First-principles data

## K5H4F in R-3m, strained +3.6% in shear between [0001] and [11-20]
SevenNet-0 (machine-learned potential) results
energy relative to the unstrained cell: 1.006 meV/atom
shear stress: 0.398 GPa

## Mn3SnAs in P-4m2
MACE-MPA-0 (machine-learned potential) results
remark: doubtful: it relaxed to a cell whose proportions differ from the given one's by over 8%
energy of formation: 0.2 eV/atom

## Ag2ZnPbSe4 in I-4
PET-OMAD-S (machine-learned potential) results
volume: 26 Å³/atom

## CuAgSn2N2O2 in Pm
PBEsol+D3(BJ) results
density of states within about 0.2 eV of the Fermi level: 0.050 states/eV per atom

## V2TiSiC4 in P3m1, +1.5% uniaxial strain along [0001]
MS-PBEl results
volume: 12 Å³/atom

## ThCr2Si2-type SrRh2As2, uniaxial [001] strain of +3.6%, laterally clamped
CHGNet 0.3.0 (machine-learned potential) results
remark: without LO-TO splitting
top optical phonon: 206 cm-1

## AgZn2InO4 in I-42m
r2SCAN+D4 results
remark: doubtful: the gap is so narrow that the bands may be crossed or inverted
calculated band gap: 0.1 eV

## WRuSi2 in P-6m2
GGA-PBEsol results
remark: without LO-TO splitting
top optical phonon: 439 cm-1

## Pd2InAl in P4/mmm
MACE-MPA-0 (machine-learned potential) results
bulk modulus: 120 GPa

## Au2Al2S3Se in C2
GGA-PBEsol results
remark: without LO-TO splitting
top optical phonon: 420 cm-1

## TiNb2Al2 in P4/mbm
MACE-MPA-0 (machine-learned potential) results
remark: without LO-TO splitting
top optical phonon: 405 cm-1

## skippenite (Bi2Se2Te) in R-3m, +1.5% (0001) biaxial strain, out-of-plane dimension fixed
r2SCAN+D3(BJ) results
energy relative to the unstrained cell: 4.293 meV/atom
mean in-plane stress, positive in tension: 1.442 GPa

## InGaN2 in P3m1, uniaxial [0001] strain of -3%, laterally clamped
GGA-PBEsol results
remark: without LO-TO splitting
top optical phonon: 676 cm-1

## Ga6PAs3Sb2 in P-4m2
r2SCAN meta-GGA results
volume: 24 Å³/atom

## CoAgTe4 in P2/m, at p = 1 GPa
r2SCAN meta-GGA results
longest distance from Co to its first shell of neighbours: 2.589 Å
change in volume: -2.840 %

## YIrAl4Si2 in P4/mmm
HISS+SOC results
volume: 17 Å³/atom

## GaAlNP in Pmn21
GGA-PBEsol results
volume: 15 Å³/atom

## vanadium monophosphide in I41md, same cell size and shape as WP
HSE06 hybrid DFT results
density of states within about 0.2 eV of the Fermi level: 0.210 states/eV per atom
mean Fermi velocity: 2.734 10⁵ m/s

## SrHg2Ge2 in I4/mmm
OFR2 results
density of states within about 0.2 eV of the Fermi level: 0.371 states/eV per atom

## Mg2CuAgSb2 in P-4m2
DFT-LDA results
density of states within about 0.4 eV of the Fermi level: 0.132 states/eV per atom
energy of mixing from MgAgSb and MgCuSb in the F-43m structure: 5.233 meV/atom

## BaRh3Ga2 in P6/mmm
GGA-PBEsol results
elastic constant C33: 222.6 GPa
elastic constant C44: 71.22 GPa
Drude plasma energy (mean over directions): 5.170 eV
Drude plasma energy (in the basal plane): 3.577 eV
Drude plasma energy (along c): 7.389 eV
resistivity times mean free path, ρλ (mean over directions): 12.86 10⁻¹⁶ Ω m²

## HfSnO4 in Cmmm, -2.25% biaxial strain in the (100) plane, other dimensions held
BEEF-vdW results
energy relative to the unstrained cell: 23.23 meV/atom
mean in-plane stress, positive in tension: -13.29 GPa

## AuIn2 in Fm-3m, +1.6% uniaxial strain along [111], other dimensions held
GGA-PBEsol results
density of states within about 0.2 eV of the Fermi level: 0.348 states/eV per atom
mean Fermi velocity: 11.45 10⁵ m/s
energy relative to the unstrained cell: 1.318 meV/atom
uniaxial stress, positive in tension: 1.396 GPa

## K2SnH6 in P-3m1
DFT-LDA results
remark: without LO-TO splitting
top optical phonon: 1561 cm-1

## Li2NaTaS4 in P-42m, +4.5% (001) biaxial strain, out-of-plane dimension fixed
GGA-PBEsol results
calculated band gap: 3.1 eV

## scandium oxysulphide in Immm
BLYP results
remark: doubtful
mean electron mass: 0.76 m_e

## hexagonal Gd2O2S in P-3m1
mBEEF results
volume: 17 Å³/atom
observed: volume = 17.15 Å³/atom (293 K, diffraction)

## MgGeTe2 in R-3m
r2SCAN meta-GGA results
lowest optical phonon at the zone centre (negative if imaginary): 27.58 cm⁻¹

## Fe2CoGa in F-43m
PBEsol+SOC results
net moment: 1.3 μB/atom
observed: Fe2CoGa (L2_1, Fm-3m): saturation moment per atom = 1.27 μB

## Mo3In in Cmmm
GGA-PBEsol results
lowest optical phonon at the zone centre (negative if imaginary): -50.32 cm⁻¹

## Ta3NbAs4P4 in P1
r2SCAN meta-GGA results
mean distance from Ta to its 11 nearest neighbours: 2.799 Å

## BaCa2SrNb2O9 in P-3m1
HSE06 hybrid DFT results
mean electron mass: 0.74 m_e